First-principles data

According to DFT (r2SCAN), Fr2CaCl4 [I4/mmm] has a mass density of 4.036 g/cm3, an average nearest-neighbour interatomic distance of 2.955 angstrom, a cell length a of 5.409 angstrom, a c of 17.66 angstrom and an average distance from the Ca site to its 6 nearest neighbors of 2.713 angstrom.

According to DFT (PBEsol), RbInS2 [R-3m] (remark: without LO-TO splitting) has an ω_max(Γ) of 279 1/cm.

According to vdW-DF-cx, ordered Rb0.5K1.5NaAs [P3m1, No. 156] has a cell volume per atom of 33 Å³ per atom.

At the DFT (r2SCAN) level, NbNi [P4/mmm, No. 123] shows an electronic DOS in a window of about ±0.2 eV centered on the Fermi energy of 0.883 states/eV per atom and an average v_F of 4.545 10⁵ m/s.

At the hybrid DFT (HSE06) level, PbB2GeO6 [R-3, No. 148] shows a wavenumber of the lowest-lying optical phonon at the Brillouin zone centre (negative if imaginary) of 84.75 1/cm.

At the DFT (PBEsol) level, ordered BaTeSe0.5S0.5 [P1, No. 1] (+2.4% biaxial strain in (001), no Poisson relaxation) shows a wavenumber of the lowest-lying optical phonon at the Brillouin zone centre (negative if imaginary) of 29.43 1/cm.

At the DFT (r2SCAN) level, NaYO2 [P6_3/mmc, No. 194] (under uniaxial strain of +2% in the [11-20] direction) shows a strain energy of 3.526 meV per atom and a uniaxial stress (tension positive) of 3.988 GPa.

At the DFT (r2SCAN) level, WCo2Ni [P4/mmm, No. 123] (in the unit cell of TiCo2Ni) shows a wavenumber of the lowest-lying optical phonon at the Brillouin zone centre (negative if imaginary) of 129.0 1/cm.

At the hybrid DFT (HSE06) level, A15 V3Si [Pm-3n] (-1% uniaxial strain along [110]) shows a cell volume per atom of 13 Å³ per atom. In experiments on unstrained V3Si (Pm-3n), the volume is 13.03 Å³/atom (diffraction).

According to DFT (r2SCAN), ordered Al0.4In0.2Ga0.4As [Cm, No. 8] has a ΔE_f of -0.5 eV/atom.

According to DFT-LDA, Nb2PdSi2 [Immm] (+1.5% uniaxial strain along [100]) has an electronic DOS in a window of about ±0.2 eV centered on the Fermi energy of 0.329 states/eV per atom, a strain energy of 2.412 meV per atom and a uniaxial stress (tension positive) of 3.518 GPa.

According to hybrid DFT (HSE06), Co2NiAl3 [C2/m, No. 12] has a ΔE_f of -0.3 eV/atom.

According to PET-OMAD-S (machine-learned potential), ScIn2Te2S2 [Cm, No. 8] has a wavenumber of the lowest-lying optical phonon at the Brillouin zone centre (negative if imaginary) of 31.02 1/cm.

According to hybrid DFT (HSE06), ordered Ti0.5Zr0.5B [Amm2, No. 38] has an electronic DOS in a window of about ±0.2 eV centered on the Fermi energy of 0.428 states/eV per atom and an average v_F of 4.845 10⁵ m/s.

According to PET-OMat-S (machine-learned potential), NiRhF6 [R-3, No. 148] (remark: without LO-TO splitting) has an ω_max(Γ) of 590 1/cm.

At the PET-OMAD-S+D3(BJ) (machine-learned potential) level, ordered CuGa0.5Al0.5Te2 [I-42m, No. 121] shows a wavenumber of the lowest-lying optical phonon at the Brillouin zone centre (negative if imaginary) of 48.13 1/cm, a mean κ_lat (T = 300 K) of 10.08 W/m-K, an in-plane (⊥ c) lattice thermal conductivity at 300 K of 10.64 W/m-K, a κ_ph ∥ c at 300 K of 8.951 W/m-K and a Tr(κ_L)/3 at 300 K with zero isotopic mass variance of 10.34 W/m-K.